According to LDA, rhombohedral TaNb3CrN5 (R3m) (at 4 GPa) has a density of states within about 0.2 eV of the Fermi energy of 0.468 states/eV per atom, a spin polarisation of the electronic states near the Fermi level of 1.00 % and a highest spin magnetic moment among all atomic sites of 1.792 Bohr magnetons. At the r²SCAN level, monoclinic CeHf3Si4 (Pm) (+1% uniaxial strain along [100]) shows an average volume per atom of 18.4 Å^3/atom. At the GGA-PBE level, trigonal ordered Cd0.25Zn0.75S (P3m1) (+2% biaxial strain in the (0001) plane) shows a calculated smallest direct gap of 1.650 eV. Measurements on Cd0.25Zn0.75S (alloy, P63mc) find a band gap of 3.2 eV (film, optical absorption). At the GGA-PBEsol level, tetragonal MgNd (P4/mmm) (+2% biaxial strain in the (001) plane) shows a density of states within about 0.4 eV of the Fermi energy of 3.554 states/eV per atom, a highest spin magnetic moment among all atomic sites of 3.251 Bohr magnetons, an energy relative to the unstrained structure of 1.960 meV/atom and a mean in-plane normal stress in the tension-positive convention of 0.618 GPa. In the lab, MgNd (Pm-3m) shows an ordered moment of 2.56 μB (for Nd, give or take 0.1, at 1.6 K, by neutron diffraction, on a powder).